Computed values

compound, symmetry, case, measured, functional, remark, result
CuCoTi, No. 63, -, -, DFT-PBEsol, -, unit-cell parameter a 3.018 angstrom; lattice parameter b 12.47 angstrom; length of lattice vector c 3.898 angstrom; ρ_calc 7.716 g/cc; avg. NN distance rNN 2.474 angstrom; closest interatomic contact involving copper 2.477 angstrom
CsCl-type HgCa, No. 221, -, -, HSE12s+SOC, -, elastic stiffness coefficient c44 30.09 GPa; VRH Poisson's ratio 0.227; longitudinal sound speed in the polycrystalline material 3.095 km/s; transverse elastic wave velocity in the polycrystal 1.839 km/s; θD^el 201.5 K
orthorhombic NaBF4, -, +2.4% uniaxial strain along [001], -, DFT (LDA), -, theoretical energy band gap 7.98 eV
Y2TiCu6, P6/mmm, -, -, AM05, doubtful, density of states N(E) averaged over approximately EF ± 0.2 eV 0.907 states/eV per atom
Al4Ga2ScP7, No. 44, -, -, PET-OMAD-S (machine-learned potential), -, atomic volume 21.1 Å³/atom
Mg2PN3, Cmc21, -, "band gap 5.0 eV (powder, diffuse reflectance)", PBEsol+D3, -, theoretical energy band gap 3.70 eV
Hf2Sn2S7Se, P3m1, -, -, PET-OMAD-S+D3(BJ) (machine-learned potential), -, bulk modulus B 47 GPa
Ge2H6O2S, No. 63, -, -, TPSS, -, orientationally averaged effective hole mass (harmonic average) 1.615 m_0
Po3AsP, P2/c, +1.5% biaxial strain in the (100) plane, -, rev-vdW-DF2, -, theoretical energy band gap 0.00 eV
Ru4Ag3InCo2, No. 38, -, -, DFT (r2SCAN), -, atomic volume 15.2 Å³/atom
ordered Ta0.5Nb0.5W0.5Mo0.5, No. 216, +1.5% uniaxial strain along [001], -, HISS, -, "density of states N(E) averaged over approximately EF ± 0.2 eV 0.636 states/eV per atom; average band velocity magnitude at EF 7.424 10⁵ m/s; strain energy 1.389 meV/atom; uniaxial stress (+ tensile, − compressive) 2.693 GPa"
CdSrF4, No. 63, -, -, DFT (r2SCAN), -, atomic volume 17.4 Å³/atom